Formula & Symmetry & System & Method & Result & experiment \\
\hline
BeSiAs2 & R3m & - & vdW-DF-cx & volume 19.2 Å^3/atom & - \\
w-BN(11-20) surface & P6_3mc & slab thickness = 8.9 Å & PBEsol & EA 2.92 eV & BN (cubic, F-43m): electron affinity = -0.3 eV \\
B19 WIr & Pmma & - & r2SCAN & volume 15.0 Å^3/atom & volume = 14.78 Å³/atom (diffraction) \\
rock-salt PbSe & Fm-3m & - & PBE & computed HOMO-LUMO gap 0.130 eV & - \\